In experiments on CuCl (P63mc), the volume is 21.25 Å³/atom (diffraction). We ran r2SCAN+D3(BJ) on wurtzite CuCl [P6$_3$mc, no. 186] and found that its atomic volume is 19 Å^3/atom.
When Mg2Br3I [P-6m2] is calculated with TPSS, the hole effective mass (harmonic mean over directions) is 1.881 m_0.
We ran DFT (r2SCAN) on α-Zr [P63/mmc] and found that its DOS within ~0.2 eV of E$_F$ is 0.828 states/eV per atom and its average band velocity magnitude at E$_F$ is 3.820 10⁵ m/s.
We ran DFT (LDA) on orthorhombic Sn$_2$SiGe$_3$ [Imm2, no. 44] ((001) in-plane biaxial strain of +1%) and found that its computed bandgap energy is 0.0 eV.